{"formula": "Au2(O2)F6", "sg": "P-1", "xc": "r2SCAN+rVV10", "maximum on-site magnetic moment [μB]": 0.57, "J_s [T]": 0.00, "FM stabilisation energy against the most favourable competing order [meV per magnetic atom]": -21}
{"formula": "D019 ZrNi3", "xc": "r2SCAN", "V/N [Å3/atom]": 13, "experiment": "volume 13.13 Å³/atom (diffraction)"}
{"formula": "LaThC", "sg": "R-3m, rhombohedral", "xc": "r2SCAN+rVV10", "volumetric mass density [g/cm3]": 8.12, "energy of cohesion [eV/atom]": 6.34}
{"formula": "Er2O2(SeO4)", "sg": "I4_1/acd, tetragonal", "xc": "r2SCAN+rVV10", "formation energy from the elements [eV/atom]": -2.7}
{"formula": "YAuZn4", "sg": "P-6m2, hexagonal", "xc": "r2SCAN", "calculated energy band gap [eV]": 0.0}
{"formula": "Rb2LiSc3S6", "sg": "R3m, rhombohedral", "xc": "HSE06", "calculated minimum direct energy gap [eV]": 1.95}
{"formula": "ZrMo2N4", "sg": "Pmmn", "xc": "r2SCAN", "volumetric mass density [g/cm3]": 7.11, "energy above the lowest-energy combination of other phases [meV/atom]": -165, "energy of cohesion [eV/atom]": 6.30}
{"formula": "CoAgGe", "sg": "P2_1/c, monoclinic", "xc": "r2SCAN", "calculated energy band gap [eV]": 0.0}
{"formula": "TiN", "xc": "r2SCAN, harmonic", "r2SCAN wavenumber of the lowest Γ-point optical phonon (negative when imaginary) [cm-1]": 522, "ω_max(Γ) (r2SCAN, no LO-TO splitting) [cm-1]": 522, "softest cell-doubling zone-boundary phonon in r2SCAN (imaginary frequencies given as negative) [cm-1]": 187, "frequency of the leading phonon instability in r²SCAN (negative, 0 if no mode is unstable) [cm-1]": 0, "maximum phonon energy ħω_max (r²SCAN) [cm-1]": 601, "mode-averaged phonon frequency ω_avg from the r2SCAN meta-GGA [cm-1]": 393}
{"formula": "zinc-blende MgSe", "sg": "F-43m", "xc": "DD-RSH-CAM with spin-orbit coupling", "calculated energy band gap [eV]": 4.4, "experiment": "band gap 4.05 eV (zinc blende, 300 K)"}
{"formula": "GaTaO2", "sg": "Pmm2, orthorhombic", "xc": "r2SCAN", "formation energy from the elements [eV/atom]": -2.2}
{"formula": "Mn2Ga5", "sg": "P4/mbm, tetragonal", "xc": "PBEsol+DMFT at 600 K with a fixed double counting", "relative DMFT spectral weight of the magnetic ions at the poorer gap edge (taken as 0 for no gap or a gap set by a wide band) [%]": 0.00}